formula; symmetry; case; theory; calculated minimum vertical band gap [eV]; expt.
AgBr; F-43m; -; GW (G0W0@PBE); 2.220; AgBr (phase not stated): smallest direct gap 4.44 eV (4.2 K, exciton peak plus binding energy, optical absorption)
monoclinic ordered CuInS1.5Se0.5; #5; -; r²SCANh+D4; 0.937; CuInS1.5Se0.5 (alloy, I-42d): band gap 1.33 eV (film, 295 K, optical transmission)
W2Mo2Se3Te5; P3m1; -; HSEsol; 1.216; -
monoclinic Sr2InSbN4; #12; -; PBE; 0.615; -
monoclinic titanium tetrabromide (TiBr4); #15; under biaxial strain of +2.4% in the (001) plane; PBE; 1.830; -
hexagonal ordered LaI1.5Br1.5; #174; -; HSE06; 3.779; -
monoclinic LaBrCl2; #6; -; PBEsol; 3.700; -
tetragonal bismuth oxyiodide; -; -; GW (G0W0@PBE); 2.703; smallest direct gap 1.94 eV (298 K, optical absorption)
marcasite-type iron diselenide; -; -; GW (G0W0@PBE); 0.879; -
monoclinic ordered Sc0.5In0.5N; #12; -0.8% [001] uniaxial strain; PBE; 1.250; -
wurtzite SiGe; P63mc; +1.2% biaxial strain in the (11-20) plane; GFN1-xTB (tight binding); 1.056; -
cubic ordered BaZr0.5Ti0.5O3; #225; -; PBEsol; 2.365; -
rhombohedral LuBiAl2O6; #146; +2.4% (0001) biaxial strain, out-of-plane dimension fixed; PBEsol+D3; 2.874; -
tin diselenide (SnSe2); -; isolated sheet, uniaxially strained in-plane by +2.4%, normal to a shortest lattice vector; PBE; 1.095; -
orthorhombic zirconia (ZrO2); #29; -; optB88-vdW; 3.852; ZrO2 (monoclinic, P21/c): smallest direct gap 5.3 eV (electron energy loss spectroscopy)
CuPt-ordered GaP0.5As0.5; -; -; PBE+D3(BJ)+SOC; 0.818; GaP0.5As0.5 (alloy, F-43m): smallest direct gap 2.04 eV (polycrystal, 1e+17 carriers per cm³, 300 K, electroreflectance)